| compound | space group | case | method | remark | result | experiment |
|---|---|---|---|---|---|---|
| rhombohedral ordered Hf<sub>0.5</sub>Zr<sub>0.5</sub>C | R-3m | neutral hafnium monovacancy, 28-atom cell | DFT-PBEsol | - | average nearest-neighbor outward relaxation at the defect site 0.117 Å; largest host-atom relaxation distance 0.119 Å | - |
| TaPt3SSe7 | P3m1 | neutral Pt vacancy (site 3 of 3), 36-atom cell | PBE+D3(BJ) | - | average nearest-neighbor outward relaxation at the defect site -0.008 Å; largest host-atom relaxation distance 0.139 Å | - |
| orthorhombic ordered Sn<sub>0.5</sub>Ge<sub>0.5</sub>S | Pmn2<sub>1</sub> | bismuth at the tin position, 12.5% Bi | DFT (LDA) | - | calculated max. energy gap near E<sub>F</sub> 0.297 eV; calculated occupied-unoccupied gap 0.000 eV | - |
| monoclinic ordered RuGe<sub>0.5</sub>Si<sub>0.5</sub> | P2<sub>1</sub> | (001) slab, 4.8 Å film | PET-OMat-S (machine-learned potential) | - | surface energy γ 2.0 J m-2 | - |
| monoclinic NbMoS<sub>4</sub> | Cm | - | PBE+D3(BJ) | - | lattice constant a 11.81 Å; lattice parameter b 3.232 Å; c-axis length 5.606 Å; mass density 4.985 g/cm3; mean NN distance 2.416 Å; cell angle beta (conventional cell) 99.18 degrees | - |
| TiPtSi | Pnma | (010) surface, 3.8 Å film | DFT-HSE06 | - | calculated smallest direct gap 0.224 eV | - |
| w-boron nitride | P6<sub>3</sub>mc | (11-20) slab, 3.8 Å film | DFT-PBE | doubtful: it includes the strain energy of another functional's geometry | surface energy γ 2.5 J m-2 | - |
| rhombohedral CaZrNP | R3m | (11-20) slab, 7.1 Å film | BLYP | doubtful: it includes the strain energy of another functional's geometry | surface energy γ 0.7 J m-2 | - |
| rhodium germanide | - | (100)-oriented film, about 9 Å thick, with Sb for the outermost Ge | WC | - | D(E) averaged from about 0.2 eV below to about 0.2 eV above E<sub>F</sub> 0.749 states/eV per atom | - |
| monoclinic W<sub>2</sub>TiSnS<sub>8</sub> | C2/m | - | DFT-r2SCAN | - | average volume per atom 21 Å³ per atom | - |
| monoclinic BiSb<sub>3</sub>Se<sub>3</sub>Te<sub>3</sub> | Pm | nanosheet, 3 layers | HSE06@PBE | - | calculated energy gap 0.3 eV | - |
| monoclinic ordered In<sub>0.25</sub>Ga<sub>0.25</sub>Al<sub>0.5</sub>P | Cm | (010) slab, 4.0 Å film | DFT-PBEsol | - | calculated energy gap 2.1 eV | - |
| In2Ga3Al2As7 | P1 | neutral In-on-Al antisite (site 2 of 2), 28-atom cell, from the pure elements | DFT-PBEsol | - | E<sub>form</sub> 0.5 eV | - |
| AgIO3 | P63 | W substituting for I, 25% W | DFT-r2SCAN | - | calculated occupied-unoccupied gap 0.000 eV | - |
| rhombohedral ordered Mg<sub>0.5</sub>Cd<sub>0.5</sub>Te | R3m | gallium at the cadmium position, 1 in 7 | WC | - | calculated max. energy gap near E<sub>F</sub> 0.896 eV; calculated occupied-unoccupied gap 0.000 eV | - |
| trigonal MgBe<sub>2</sub>As<sub>2</sub> | P-3m1 | (11-20) slab, 7.5 Å film | HSE06@PBE | - | VBM depth below vacuum 5.1 eV | - |
| MoSi2-type Ti2Zn | I4/mmm | (001) surface, 10.7 Å film | DFT-PBEsol | - | mean NN distance 2.702 Å; vertical distance between the film's topmost and bottommost nuclei 8.706 Å; minimum nearest-neighbour distance 2.674 Å | - |
| tetragonal silver gallium telluride | I-42d | (110) slab, 6.7 Å film | HSE06@PBE | - | calculated energy gap 1.4 eV | bulk AgGaTe2 (I-42d): band gap 1.32 eV |
| hexagonal MoVS<sub>4</sub> | P-6m2 | neutral sulfur monovacancy (next to 3 V), 24-atom cell | PBE+D3(BJ) | - | average nearest-neighbor outward relaxation at the defect site 0.188 Å; largest host-atom relaxation distance 0.519 Å | - |
| half-Heusler LiCdAs | F-43m | (110) slab, 4.5 Å film | DFT-HSE06 | - | EA 3.0 eV | - |
| hcp hafnium | - | (10-10) slab, 13.7 Å film | DFT-PBE | - | D(E) averaged from about 0.2 eV below to about 0.2 eV above E<sub>F</sub> 1.165 states/eV per atom | - |
| CdS | P63/mmc | (11-20) surface, 11.5 Å film | DFT-PBEsol | - | surface energy γ 0.5 J m-2 | - |
| monoclinic gallium(III) oxide | - | (100) slab, 17.9 Å film | HSE06@PBE | - | calculated energy gap 4.0 eV | bulk Ga2O3 (β, C2/m): optical gap 4.7 eV (single crystal, (100) face, UV transmission) |
| rhombohedral AgInGe<sub>2</sub>O<sub>6</sub> | R-3 | - | DFT-PBEsol | - | lattice constant a 5.180 Å; c-axis length 17.66 Å; mass density 5.633 g/cm3; mean NN distance 2.000 Å; minimum nearest-neighbour distance 1.917 Å | - |